DFT results

At the AM05 level, ordered Ge₀.₂Si₀.₈ (C2) (remark: doubtful: it includes the strain energy of another functional's geometry) shows a formation energy per atom of 0.01 eV/atom. According to GGA-PBEsol, VCoSi (F4̄3m) has a formation energy per atom of -0.61 eV/atom. According to r²SCAN, Pb₄MoWO₁₀ (Cm) has a formation energy per atom of -1.89 eV/atom. According to GGA-PBE, TiW₂ReS₈ (Pmm2) (remark: doubtful: it includes the strain energy of another functional's geometry) has a formation energy per atom of -0.76 eV/atom. At the PBE+D3(BJ) level, HfSnS₄ (C2/m) shows a formation energy per atom of -1.05 eV/atom. At the GGA-PBE level, yttrium monoaluminate (YAlO₃) (R3̄c) shows a formation energy per atom of -3.26 eV/atom. In the lab, YAlO3 (perovskite, Pnma) shows a formation enthalpy of -1813.4 kJ/mol, or -3.7589 eV/atom (298 K). According to GGA-PBE, In₂GaSb₂As (Cm) has a formation energy per atom of -0.17 eV/atom. According to r²SCAN, La₅Sn₃Cl (P6₃/mcm) has a formation energy per atom of -1.23 eV/atom. According to r2SCAN+rVV10, a two-dimensional structure of WMoSeTe₃ (P2₁/m) (1 layer) has a formation energy per atom of -0.22 eV/atom. At the r2SCAN+rVV10 level, a sheet of MoReS2Te2 (Cm) (1 layer) (remark: doubtful: it includes the strain energy of another functional's geometry) shows a formation energy per atom of -0.32 eV/atom. According to r²SCAN, CdAs (Pbca) (remark: doubtful: it includes the strain energy of another functional's geometry) has a formation energy per atom of -0.15 eV/atom. According to PBE+D3(BJ), 1T-platinum(IV) selenide (P3̄m1) has a formation energy per atom of -0.38 eV/atom. At the LDA level, wurtzite carborundum shows a formation energy per atom of -0.25 eV/atom. As measured, SiC (phase not stated) has a formation enthalpy of -65.3 kJ/mol (298 K, marked uncertain). According to GGA-PBE, Mg₄SnSiO₈ (F4̄3m) has a formation energy per atom of -2.52 eV/atom. At the PET-OMat-S (machine-learned potential) level, WCrSi₄ (Cmmm) shows a formation energy per atom of -0.32 eV/atom. At the GGA-PBE level, ordered Ba₀.₂Sr₀.₈O (Immm) (remark: doubtful: it includes the strain energy of another functional's geometry) shows a formation energy per atom of -2.68 eV/atom. At the PBE+D3 level, AgCuCl₂ (P3m1) (remark: doubtful: it includes the strain energy of another functional's geometry) shows a formation energy per atom of -0.44 eV/atom. According to r²SCAN, TaNbCN (Pmm2) (remark: doubtful: it includes the strain energy of another functional's geometry) has a formation energy per atom of -0.93 eV/atom. According to GGA-PBE, TiCu (Pnma) has a formation energy per atom of -0.05 eV/atom. Experimentally, TiCu (P4/nmm) has a formation enthalpy of -22.2 kJ/mol (powder, calorimetry). At the MACE-MPA-0 (machine-learned potential) level, ordered Si₀.₂₅Ge₀.₇₅O₂ (P3) shows a formation energy per atom of -2.06 eV/atom. According to GGA-PBEsol, a sheet of 6H-CdI2 (P-3m1) (1 layer) (remark: doubtful: it includes the strain energy of another functional's geometry) has a formation energy per atom of -0.75 eV/atom. According to LDA, indium(II) selenide (InSe) (R3m) has a formation energy per atom of -0.50 eV/atom. When it is measured, the formation enthalpy is -118 kJ/mol, or -0.6115 eV/atom (rhombohedral, 298 K). According to SevenNet-l3i5+D3(BJ) (machine-learned potential), La₃YO₄I₄ (I4mm) has a formation energy per atom of -2.98 eV/atom. According to rev-vdW-DF2, a two-dimensional structure of Mo₂ReS₃Se₃ (Cm) (1 layer) has a formation energy per atom of -0.57 eV/atom. According to GGA-PBE, cristobalite-like GeSe2 (I-42d) (remark: doubtful: it includes the strain energy of another functional's geometry) has a formation energy per atom of -0.25 eV/atom. Measurements on GeSe2 (P21/c) find a formation enthalpy of -102 kJ/mol (by combustion calorimetry in fluorine). At the SevenNet-0 (machine-learned potential) level, Hf₄Ni₄PbSi₃ (P4̄3m) shows a formation energy per atom of -0.61 eV/atom. At the MACE-MPA-0 (machine-learned potential) level, Be₃ZnO₄ (Amm2) shows a formation energy per atom of -2.43 eV/atom. At the GGA-PBEsol level, TaGa3 (I4/mmm) shows a formation energy per atom of -0.23 eV/atom. According to GGA-PBE, ordered CdTe₀.₂₅Se₀.₇₅ (P4̄3m) has a formation energy per atom of -0.57 eV/atom. At the GGA-PBEsol level, silver cobaltite (AgCoO₂) (R3̄m) shows a formation energy per atom of -0.86 eV/atom. At the GGA-PBEsol level, Pt2Cd3Ga (Pn-3m) shows a formation energy per atom of -0.23 eV/atom. According to GGA-PBE, ordered In₀.₂₅Al₀.₇₅ (P6₃/mmc) has a formation energy per atom of 0.17 eV/atom.